At the DFT (PBE) level, GaAl₅P₅As [Cm, #8] shows a cell volume per atom of 21.3 Å³/atom.

According to MACE-MPA-0 (machine-learned potential), MnCoPdNi [Pmm2, #25] ((100)-plane biaxial strain: +0.75%) has a cell volume per atom of 13.0 Å³/atom.

According to PBEsol+D3(BJ), α-lithium metaaluminate ((0001)-plane biaxial strain: +1.5%) has a cell volume per atom of 8.2 Å³/atom. In the lab, unstrained LiAlO2 (P41212) shows a volume of 10.43 Å³/atom (345 K, diffraction).

According to DFT (PBEsol), NaTaS₃ [R3c, #161] has a cell volume per atom of 20.8 Å³/atom.